Crystal & Symmetry & System & Theory & Result & lab value \\
\hline
CaO$_{3}$ & #41 & - & ωB97X & calculated minimum direct band gap 10.11 eV & - \\
4H-ZnS & P63mc & +2.4% biaxial strain in the (0001) plane & MN15 & calculated minimum direct band gap 4.702 eV & unstrained ZnS (4H, P63mc): band gap 3.85 eV \\
Mg2Zn2SnPbO8 & C2/m & - & HSE12 & calculated minimum direct band gap 3.459 eV & - \\
Cd$_{2}$Ga$_{2}$S$_{5}$ & #164 & with the lattice vectors of Mg$_{2}$Ga$_{2}$S$_{5}$ & HSE06+D3 & calculated minimum direct band gap 1.722 eV & - \\
Sc$_{3}$In$_{3}$GaN$_{7}$ & #160 & - & r²SCAN0 & calculated minimum direct band gap 3.552 eV & - \\
InGaN2 & P3m1 & -2% uniaxial strain along [0001] & hybrid DFT (HSE06) & calculated minimum direct band gap 1.593 eV; E$_{strain}$ 4.707 meV atom⁻¹; axial stress under uniaxial loading (tensile positive) -5.556 GPa & In0.5Ga0.5N (alloy, wurtzite, P63mc): band gap 1.75 eV (film, 295 K, optical absorption) \\
AlSe & #160 & - & rev-vdW-DF2 & calculated minimum direct band gap 1.883 eV & - \\
Li$_{2}$Cu$_{2}$TiS$_{4}$ & #121 & - & HISS & calculated minimum direct band gap 3.304 eV; directionally averaged hole effective mass (harmonic mean) 0.801 mₑ; shear modulus (VRH average) 20.94 GPa; VRH Young's modulus 53.88 GPa; stiffness matrix element C11 89.63 GPa; stiffness matrix element C12 26.49 GPa & - \\
CdTiWO6 & P312 & - & mTASK & calculated minimum direct band gap 3.795 eV & - \\
ordered Ga$_{0.4}$Al$_{0.6}$As & #8 & 4 GPa & hybrid DFT (HSE06) & calculated minimum direct band gap 2.643 eV & - \\
CsK4H5 & C2/m & -1% biaxial strain in the (001) plane & hybrid DFT (HSE06) & calculated minimum direct band gap 3.986 eV & - \\
ordered Mg$_{0.75}$Zn$_{0.25}$Se$_{0.75}$Te$_{0.25}$ & #6 & with the lattice vectors of Cd$_{3}$ZnSe$_{3}$Te & evGW0@r²SCAN & calculated minimum direct band gap 3.303 eV & - \\
CsHS & P21/m & +0.5% biaxial strain in the (010) plane & hybrid DFT (HSE06) & calculated minimum direct band gap 4.242 eV & - \\
ordered BaMgSe$_{0.5}$S$_{1.5}$ & #25 & ε_[001] = +2%, uniaxial & hybrid DFT (HSE06) & calculated minimum direct band gap 3.022 eV & - \\
Li2MgZnBi2 & P-4m2 & - & mBJ & calculated minimum direct band gap 0.495 eV & - \\
InCl$_{3}$ & #148 & 3 GPa & r²SCANh & calculated minimum direct band gap 4.999 eV & - \\
Pb$_{3}$HgSTe$_{3}$ & #160 & - & hybrid DFT (HSE06) & calculated minimum direct band gap 1.035 eV & - \\
AsRbS2 & Cc, monoclinic & (010)-plane biaxial strain: +2% & DFT-LDA & calculated minimum direct band gap 1.920 eV & - \\
Rb$_{2}$ZnF$_{4}$ & #139 & with the lattice vectors of Rb$_{2}$CdF$_{4}$ & LDA+SOC & calculated minimum direct band gap 4.856 eV & - \\
PbScO$_{2}$F & #11 & - & hybrid DFT (HSE06) & calculated minimum direct band gap 4.175 eV; directionally averaged hole effective mass (harmonic mean) 1.789 mₑ; shear modulus (VRH average) 24.54 GPa; VRH Young's modulus 60.41 GPa; ν$_{VRH}$ 0.231; longitudinal sound speed in the polycrystalline material 3.349 km s⁻¹ & - \\
Be$_{3}$Hg$_{2}$ZnS$_{6}$ & #156 & -1.2% (0001) biaxial strain & DFT (PBEsol) & calculated minimum direct band gap 0.208 eV & - \\
LaSeF & R-3m & - & hybrid DFT (HSE06) & calculated minimum direct band gap 3.414 eV & LaSeF (P4/nmm): band gap 2.3 eV (powder, diffuse reflectance) \\
Mg2Pb2SnS5 & R3m & - & HISS & calculated minimum direct band gap 1.440 eV; directionally averaged hole effective mass (harmonic mean) 0.299 mₑ & - \\
ScGe$_{2}$TaO$_{8}$ & #119 & - & mTASK & calculated minimum direct band gap 5.518 eV & - \\